monoclinic C1 Cl3 F3 Ge1 (C2/m) (+3% uniaxial deformation along [100]) was studied in evGW@r2SCAN, where its computed band gap equals 9.7 eV.

Cu2HgSiSeTe3 (Cm) (Cm order with 50% unlike pairs) was studied in WC, where its computed band gap equals 0.0 eV.

Within HSE06, trigonal Hf7 N4 Ta1 (P3m1) (at the lattice parameters of TaNb7N4) is found to have a computed band gap of 0.0 eV.

Within r2SCANh, monoclinic Cu2 Ga2 Se1 Te3 (Cm) is found to have a computed band gap of 0.5 eV.

monoclinic C7H8N4S (P2_1) (-3% (001) biaxial strain, out-of-plane dimension fixed) was studied in RS-DDH, where its computed band gap equals 4.7 eV.

monoclinic C2 Ge13 Si1 (Cm) was studied in vdW-DF3-opt1, where its computed band gap equals 0.0 eV.

Within LDA, orthorhombic bromotrifluoromethane (Cmc2_1) (at the lattice parameters of CClF3) is found to have a computed band gap of 5.0 eV.

Within r²SCAN, tetragonal Ag4 La5 Si1 (P4/mmm) is found to have a computed band gap of 0.0 eV.

rhombohedral Cd1 La2 Mn1 O6 (R3) (R3 ordered phase, 57% dissimilar pairs) was studied in HISS, where its computed band gap equals 4.2 eV.

Within HSE06, rhombohedral Ag3 As2 Cs1 Rb2 (R-3m) (biaxial ε∥ = -1.5%, (0001) plane) is found to have a computed band gap of 1.9 eV.

rhombohedral I3 Sn1 (R-3) was studied in HSE06+D3, where its computed band gap equals 2.6 eV.

Within MGGAC, rhombohedral Hg5 Mg2 Se7 (R-3m) is found to have a computed band gap of 0.0 eV.

Within HISS, tetragonal Ag1 Sb2 U1 (P4/nmm) is found to have a computed band gap of 0.0 eV.

Within LDA, monoclinic Mn1 Se4 Ti1 (C2/m) is found to have a computed band gap of 0.0 eV.

rhombohedral Pb3 Sn1 Te5 Zn1 (R3m) was studied in MS0, where its computed band gap equals 0.0 eV.

tetragonal Fe1 Sn4 (P4/mcc) (+1.5% (001) biaxial strain, out-of-plane dimension fixed) was studied in PBEsol, where its computed band gap equals 0.0 eV.

Within optPBE-vdW, monoclinic C16H6F4N2O2 (P2_1/c) (at a pressure of 4 GPa) is found to have a computed band gap of 0.9 eV.

C28H14Cl2N4 (P-1) (+0.75% biaxial strain in the (001) plane) was studied in CAM-B3LYP (remark: doubtful: the k-mesh, or the interpolation on it, may be too coarse), where its computed band gap equals 1.7 eV.

orthorhombic C10H10Ru (Pnma) (under +4.5% shear between [100] and [001]) was studied in HSE06+D3, where its computed band gap equals 5.2 eV.

TaNb9 (P4/mmm) was studied in rMS-RPBEl, where its computed band gap equals 0.0 eV.

Within HSE06, orthorhombic Ba1 Li1 S1 Sc1 Se2 (Cmcm) is found to have a computed band gap of 2.1 eV.

C5H16N2O10P2 (P-1) (at 2 GPa) was studied in DD-PBE0, where its computed band gap equals 7.4 eV.

Within revTPSS, palmierite-type Ba3Nb2O8 (biaxial ε∥ = +0.5%, (0001) plane) is found to have a computed band gap of 4.8 eV.

Within optB88-vdW, orthorhombic Ni2 S1 (Cmcm) is found to have a computed band gap of 0.0 eV.

rhombohedral Cd3 In4 (R-3m) (at a pressure of 3 GPa) was studied in PBEsol, where its computed band gap equals 0.0 eV.

tetragonal Hf3 Y4 (I4/mmm) (+3% (001) biaxial strain, out-of-plane dimension fixed) was studied in optB88-vdW, where its computed band gap equals 0.0 eV.

tetragonal Pb1 S1 Se1 (P-4m2) was studied in rev-vdW-DF2, where its computed band gap equals 0.0 eV.

tetragonal xenon tetrafluoride (I4/m) was studied in HSE06+D3, where its computed band gap equals 5.3 eV.

Within mTASK, FePO4 (I41/a) (at 6 GPa) is found to have a computed band gap of 2.3 eV.

monoclinic C3 Lu2 N6 (C2/m) was studied in HSE06, where its computed band gap equals 3.7 eV.

Within r2SCAN+D3(BJ), AgF2 (Immm) (+1.5% biaxial strain in the (010) plane) is found to have a computed band gap of 0.0 eV. Measurements on unstrained AgF2 (alpha-AgF2, Pbca) find a band gap of 2.2 eV (ceramic, spectroscopic ellipsometry).

monoclinic Cd2 Se3 Sn2 Te1 (C2/m) was studied in WC+SOC, where its computed band gap equals 0.0 eV.